| Compound | Space group | System | Method | Remark | Result | measured |
|---|---|---|---|---|---|---|
| Mg3Sn3Se4Te2 | C2/m | - | hybrid DFT (HSE06) | - | density of electronic states g(E) within roughly 0.4 eV on either side of the Fermi level 0.045 states/eV per atom | - |
| cubic Hf<sub>3</sub>NbRh<sub>12</sub> | Im-3m, No. 229 | under 2 GPa pressure | DFT (r2SCAN) | - | density of electronic states g(E) within roughly 0.4 eV on either side of the Fermi level 0.754 states/eV per atom | - |
| Zr2FeSi3 | P63/mmc | - | revTPSS | - | density of electronic states g(E) within roughly 0.4 eV on either side of the Fermi level 0.669 states/eV per atom | - |
| In6O | R-3m | - | DFT (LDA) | - | density of electronic states g(E) within roughly 0.4 eV on either side of the Fermi level 0.394 states/eV per atom | - |
| Be8HfTi3 | Fmmm | on the lattice of Be8HfZr3 | DFT (r2SCAN) | - | density of electronic states g(E) within roughly 0.4 eV on either side of the Fermi level 0.655 states/eV per atom | - |
| Pb2Bi2Te5 | P-3m1 | - | r2SCAN-L | - | density of electronic states g(E) within roughly 0.4 eV on either side of the Fermi level 0.414 states/eV per atom | - |
| monoclinic NbW<sub>2</sub>Mo<sub>8</sub> | C2/m, No. 12 | ε<sub>biax</sub> = +2.4% in the (001) plane, all other strains zero | DFT (r2SCAN) | - | density of electronic states g(E) within roughly 0.4 eV on either side of the Fermi level 0.534 states/eV per atom; strain-induced change in total energy 32.37 meV atom⁻¹; half-trace of the in-plane stress tensor (compression negative) 13.10 GPa | - |
| tetragonal NpGa<sub>3</sub> | P4/mmm, No. 123 | uniaxially strained by +1.5% along [110] | optB86b-vdW | not the ground state | density of electronic states g(E) within roughly 0.4 eV on either side of the Fermi level 1.663 states/eV per atom; largest single-site spin moment (m<sub>max</sub>) 3.478 μB | unstrained NpGa3 (Pm-3m): ordered moment = 1.56 μB (polycrystal, for Np, 237Np Mössbauer hyperfine field) |
| cubic ordered Ta<sub>2.75</sub>Nb<sub>0.25</sub>Cr | Pm-3m, No. 221 | +2% [111] uniaxial strain, lateral dimensions fixed | DFT (r2SCAN) | - | density of electronic states g(E) within roughly 0.4 eV on either side of the Fermi level 1.218 states/eV per atom; strain-induced change in total energy 4.939 meV atom⁻¹; uniaxial stress (+ tensile, − compressive) 4.829 GPa | - |
| orthorhombic HfTa<sub>3</sub>Nb<sub>4</sub> | Cmmm, No. 65 | - | DFT (r2SCAN) | - | density of electronic states g(E) within roughly 0.4 eV on either side of the Fermi level 1.417 states/eV per atom; total energy with respect to the P4/mmm-ordered phase -0.492 meV atom⁻¹ | - |
| tetragonal GeZnO<sub>2</sub> | P4mm, No. 99 | - | LAK | - | density of electronic states g(E) within roughly 0.4 eV on either side of the Fermi level 0.143 states/eV per atom | - |
| trigonal Zr<sub>4</sub>S<sub>5</sub>Se<sub>2</sub>Te | P3m1, No. 156 | under 8 GPa pressure | r2SCAN+D3(BJ) | doubtful: the average over energy may be far from the value at the Fermi level itself, and can even change the other way | density of electronic states g(E) within roughly 0.4 eV on either side of the Fermi level 0.363 states/eV per atom | - |
| rhombohedral ZrNb<sub>3</sub>Se<sub>8</sub> | R-3m, No. 166 | +1.2% (0001) biaxial strain | vdW-DF-C09 | - | density of electronic states g(E) within roughly 0.4 eV on either side of the Fermi level 0.569 states/eV per atom | - |
| orthorhombic LaMnRuP<sub>2</sub> | F222, No. 22 | - | vdW-DF2 | - | density of electronic states g(E) within roughly 0.4 eV on either side of the Fermi level 0.598 states/eV per atom | - |
| tetragonal In<sub>9</sub>SnBi<sub>2</sub> | P4/mmm, No. 123 | +0.5% (001) biaxial strain | DFT (r2SCAN) | - | density of electronic states g(E) within roughly 0.4 eV on either side of the Fermi level 0.488 states/eV per atom | - |
| orthorhombic Y<sub>2</sub>Ru<sub>3</sub>RhB<sub>4</sub>C<sub>2</sub> | C222, No. 21 | - | hybrid DFT (HSE06) | doubtful: the average over energy may be far from the value at the Fermi level itself, and can even change the other way | density of electronic states g(E) within roughly 0.4 eV on either side of the Fermi level 0.453 states/eV per atom | - |
| orthorhombic NiPdSn<sub>2</sub>O<sub>8</sub> | Imm2, No. 44 | - | DFT (r2SCAN) | doubtful: the average over energy may be far from the value at the Fermi level itself, and can even change the other way | density of electronic states g(E) within roughly 0.4 eV on either side of the Fermi level 0.239 states/eV per atom | - |
| rhombohedral As<sub>8</sub>Te<sub>3</sub> | R-3m, No. 166 | under 0.5 GPa pressure | v2-sregTM | doubtful: the k-mesh, or the interpolation on it, may be too coarse | density of electronic states g(E) within roughly 0.4 eV on either side of the Fermi level 0.197 states/eV per atom | - |
| triclinic Li<sub>7</sub>Nb<sub>12</sub>N<sub>24</sub> | P-1, No. 2 | fixed Li<sub>7</sub>Nb<sub>12</sub>O<sub>24</sub> cell | DFT-PBEsol | - | density of electronic states g(E) within roughly 0.4 eV on either side of the Fermi level 0.262 states/eV per atom; Hill shear modulus 40.22 GPa; VRH Young's modulus 109.0 GPa; VRH Poisson's ratio 0.355; longitudinal wave velocity of the polycrystalline aggregate 5.777 km/s; polycrystalline transverse sound velocity 2.735 km/s | - |
| Pt5Cu2Al7 | Cmmm | -0.8% biaxial strain in the (001) plane | DFT (r2SCAN) | - | density of electronic states g(E) within roughly 0.4 eV on either side of the Fermi level 0.224 states/eV per atom; half-trace of the in-plane stress tensor (compression negative) -1.673 GPa | - |
| cubic Li<sub>2</sub>Ti<sub>3</sub>TaO<sub>8</sub> | P4<sub>3</sub>32, No. 212 | - | OFR2 | - | density of electronic states g(E) within roughly 0.4 eV on either side of the Fermi level 0.458 states/eV per atom | - |
| orthorhombic MnB<sub>4</sub> | Immm, No. 71 | ↑↑↓ | DFT-PBEsol | - | density of electronic states g(E) within roughly 0.4 eV on either side of the Fermi level 0.181 states/eV per atom; spin polarization near the Fermi level 1.43 %; largest single-site spin moment (m<sub>max</sub>) 0.567 μB; energy relative to the ferromagnetically initialized state -4.817 meV per Mn atom | - |
| orthorhombic TaAu<sub>3</sub> | Pmmn, No. 59 | - | WC | - | density of electronic states g(E) within roughly 0.4 eV on either side of the Fermi level 0.391 states/eV per atom | - |
| orthorhombic WCrNi<sub>6</sub> | Pmm2, No. 25 | uniaxially strained by +1% along [010] | vdW-DF2 | - | density of electronic states g(E) within roughly 0.4 eV on either side of the Fermi level 0.947 states/eV per atom; largest single-site spin moment (m<sub>max</sub>) 1.333 μB | - |
| RuCuZn2 | P4/mmm | - | rMS-RPBEl | - | density of electronic states g(E) within roughly 0.4 eV on either side of the Fermi level 0.594 states/eV per atom | - |
| PdCuIn | P-6m2 | - | DFT (r2SCAN) | - | density of electronic states g(E) within roughly 0.4 eV on either side of the Fermi level 0.321 states/eV per atom | - |
| Hf2ZrNbS8 | P3m1 | +1.6% uniaxial strain along [1-100], other dimensions held | r2SCAN+D3(BJ) | - | density of electronic states g(E) within roughly 0.4 eV on either side of the Fermi level 0.215 states/eV per atom; strain-induced change in total energy 2.441 meV atom⁻¹; uniaxial stress (+ tensile, − compressive) 2.383 GPa | - |
| orthorhombic V<sub>5</sub>Rh<sub>6</sub>Ni | Immm, No. 71 | uniaxially strained by -2% along [100] | r2SCAN+rVV10 | - | density of electronic states g(E) within roughly 0.4 eV on either side of the Fermi level 0.927 states/eV per atom | - |
| cubic EuHg | Pm-3m, No. 221 | - | hybrid DFT (HSE06) | - | density of electronic states g(E) within roughly 0.4 eV on either side of the Fermi level 0.600 states/eV per atom; spin polarization near the Fermi level -0.52 %; Hill shear modulus 18.12 GPa; VRH Young's modulus 45.39 GPa; largest single-site spin moment (m<sub>max</sub>) 7.044 μB; VRH Poisson's ratio 0.252 | - |
| Sr2PtAuGa12 | I4/mmm | on the lattice of Sr2PtAuAl12 | DFT (r2SCAN) | - | density of electronic states g(E) within roughly 0.4 eV on either side of the Fermi level 0.277 states/eV per atom | - |
| Hf4Au4BiSb3 | Fmm2 | - | rVV10 | - | density of electronic states g(E) within roughly 0.4 eV on either side of the Fermi level 0.558 states/eV per atom | - |
| trigonal ZrNbGaC | P-3m1, No. 164 | P3m1-ordered, unlike-pair fraction 0% | SG4 | - | density of electronic states g(E) within roughly 0.4 eV on either side of the Fermi level 0.369 states/eV per atom | - |